With r²SCAN+D3(BJ), we obtain for V3ZrS3Se5 [Cm] a mean distance from the V site to its 6 nearest neighbours of 2.470 Å. With r²SCAN+D3(BJ), we obtain for C$_{8}$H$_{9}$NOS [P$\bar{1}$] (1.5 GPa) a volume of 8.8 Å³ per atom. In the lab, C8H9NOS (P-1) at ambient pressure shows a volume of 10.35 Å³/atom (223 K, diffraction). Calculations on Ni$_{2}$Ir$_{3}$La [P6/mmm] with LAK yield a density of states within about 0.2 eV of the Fermi level of 0.797 states/eV per atom. With PBEsol+DMFT, we obtain for CaMn2As2 [P4/nmm] (remark: not the ground state) a largest lasting moment of a d shell in the paramagnet of 3.870 μB and a largest instantaneous moment of a d shell of 3.950 μB. Calculations on InZr$_{4}$Hf [P4/mmm] with GGA-PBEsol yield a density of 8.296 g/cm³, a mean distance to the nearest neighbour of 3.118 Å, a lattice constant a of 3.119 Å, a lattice constant c of 13.54 Å and a mean distance from the In site to its 12 nearest neighbours of 3.147 Å. Calculations on C2H2N2S [Pnma] (at 4 GPa) with r²SCAN+D3(BJ) yield a change in volume of -20.22 %. With r²SCAN, we obtain for rock-salt GaN [Fm$\bar{3}$m] a computed band gap of 1.16 eV. In experiments on GaN (P63mc), the band gap is 3.34 eV. With GGA-PBEsol, we obtain for BiLaTe [P4/nmm] a lattice constant a of 4.455 Å, a lattice constant c of 9.504 Å, a density of 8.370 g/cm³ and a mean distance to the nearest neighbour of 3.215 Å.